1. AlN$_{4}$Sc$_{2}$Y (No. 166): PET-OMat-S (machine-learned potential) (remark: without LO-TO splitting) highest Γ-point phonon frequency 646 1/cm
2. hexagonal diamond Si (No. 194), +1% uniaxial strain parallel to [0001]: PET-MAD-S 1.6 (machine-learned potential) (remark: without LO-TO splitting) highest Γ-point phonon frequency 504 1/cm [observed: unstrained Si (4-layer polytype, P63/mmc): highest zone-centre phonon 516 cm⁻¹ (powder, Raman at room temperature)]
3. As$_{3}$GaIn$_{3}$N (No. 38): HSE06 (remark: without LO-TO splitting) highest Γ-point phonon frequency 454 1/cm
4. NaO$_{2}$Sb (No. 15): PBEsol (remark: doubtful: it relaxed to a cell whose proportions differ from the given one's by over 8%; without LO-TO splitting) highest Γ-point phonon frequency 571 1/cm